revPBE run on M-type hexaferrite BaFe12O19 finished: formation energy per atom = -1.27 eV/atom
MS2 run on orthorhombic K2SO4 finished: formation energy per atom = -1.93 eV/atom [observed: formation enthalpy = -1437.8 kJ/mol (arcanite, 298 K)]
DFT (PBEsol) run on Na6Si3OS8 [P2_1/c] finished: formation energy per atom = -1.21 eV/atom
revPBE+D3 run on Ca3Cr2Si3O12 garnet finished: formation energy per atom = -2.76 eV/atom [observed: formation enthalpy = -6034.6 kJ/mol (uvarovite, 298 K)]
vdW-DF3-opt2 run on Li3NiCoMnO6 [C2] finished: net magnetization = 0.08 Bohr magnetons per atom
r2SCAN+D4 run on BaSnS2 [P2_1/c] finished: calculated bandgap = 2.02 eV [observed: band gap = 2.4 eV (monoclinic)]
r2SCAN-L run on defect chalcopyrite ZnGa2S4 finished: average volume per atom = 21.0 Å^3/atom
AM05 run on Heusler Mn2VAl [Fm-3m] finished: average volume per atom = 11.8 Å^3/atom
rev-vdW-DF2 run on Ba2BiInSe5 [Cmc2_1] finished: average volume per atom = 30.4 Å^3/atom [observed: volume = 30.29 Å³/atom (293 K, diffraction)]
PBE+D3 run on orthorhombic SrZrO3 [Pnma] finished: formation energy per atom = -3.38 eV/atom [observed: formation enthalpy = -1767.3 kJ/mol (298 K)]
r2SCAN+D3 run on AlB2-type MgB2 finished: cell length a = 3.055 Å, unit-cell parameter c = 3.488 Å [observed: a = 3.085, c = 3.522 Å (hexagonal AlB2-type, 300 K, single-crystal x-ray diffraction)]
HSE06 hybrid DFT run on kotoite-type Ni3(BO3)2 (remark: of the electrons alone, at long wavelengths) finished: index of refraction (n) = 1.90, optical birefringence = 0.0535
HSEsol run on scheelite-type LiGdF4 finished: calculated smallest direct gap = 10.03 eV
HSEsol run on Co3O4 [Fd-3m] (remark: the highest of several) finished: zone-center LO phonon frequency = 761 cm-1
vdW-DF3-opt2 run on PtSe2 [P-3m1] finished: average volume per atom = 20.4 Å^3/atom [observed: volume = 20.18 Å³/atom (diffraction)]
optB88-vdW run on BaFe2Se3 [Pnma] finished: calculated smallest direct gap = 0.07 eV [observed: band gap = 0.25 eV (single crystal, 300 K, optical conductivity onset from reflectivity)]
r2SCAN meta-GGA run on chalcopyrite LiInTe2 finished: average volume per atom = 33.4 Å^3/atom
DFT (PBEsol) run on Ti2Ga [P63/mmc] finished: average volume per atom = 15.6 Å^3/atom [observed: volume = 16.15 Å³/atom (diffraction)]
r2SCAN+rVV10 run on Rb2CO3 [P2_1/c] finished: cell length a = 5.832 Å, cell length b = 10.072 Å, unit-cell parameter c = 7.132 Å, β = 99.56 deg
MS2 run on cubic Rb2TeI6 finished: calculated bandgap = 1.45 eV [observed: Rb2TeI6 (P4/mnc): optical gap = 1.43 eV (optical)]
revPBE+D3 run on MgCr2O4 [Cmcm] (remark: in its own antiferromagnetic order) finished: net magnetization = 0.00 Bohr magnetons per atom
PBE+D3 run on Re2Al [I4/mmm] finished: average volume per atom = 14.1 Å^3/atom
DFT (PBE) run on tetragonal Mn2B [I4/mcm] (remark: in its own antiferromagnetic order) finished: net magnetization = 0.00 Bohr magnetons per atom
r2SCAN-L run on IrGe [Pnma] finished: cell length a = 5.581 Å, cell length b = 3.642 Å, unit-cell parameter c = 6.298 Å [observed: a = 5.611, b = 3.49, c = 6.281 Å (diffraction, on the paper's own axes)]